Compound & Symmetry & System & Theory & Calculated widest gap in the density of states around E$_{F}$ [eV] & Calculated gap between the highest occupied and lowest unoccupied levels [eV] & lab value \\
\hline
SnSrS$_{3}$ & Cmcm, #63 & tellurium dopant on a sulfur site (TeS) (5-fold site), 1 of 18 replaced & CAM-B3LYP & 3.323 & 3.323 & - \\
Sr3AlO4H & I4/mcm & S substituting for O, 1 in 16 & HSE06 hybrid DFT & 5.396 & 5.396 & - \\
Cd$_{3}$SSe$_{2}$ & P3m1, #156 & - & WC & 0.509 & 0.509 & - \\
ordered Mg$_{0.5}$Hg$_{0.5}$Te & C2/c, #15 & - & TASK & 2.324 & 2.324 & - \\
Ba$_{2}$PN$_{3}$ & P$\bar{1}$, #2 & - & GGA-PBEsol & 1.927 & 1.927 & - \\
P & - & Te substituting for P in a sheet, 1 in 48 & PBEsol+D3(BJ) & 0.510 & 0.000 & - \\
HgCa$_{2}$I$_{4}$ & R$\bar{3}$m, #166 & neutral mercury monovacancy (VHg), 28-atom simulation cell & optB86b-vdW & 3.163 & 3.163 & - \\
ordered Cd$_{0.5}$Zn$_{0.5}$S$_{0.5}$Se$_{0.5}$ & Pm, #6 & - & DD-RSH-CAM & 2.272 & 2.272 & Cd0.5Zn0.5S0.5Se0.5 (wurtzite, P63mc): band gap 2.45 eV (film, 300 K, optical transmission) \\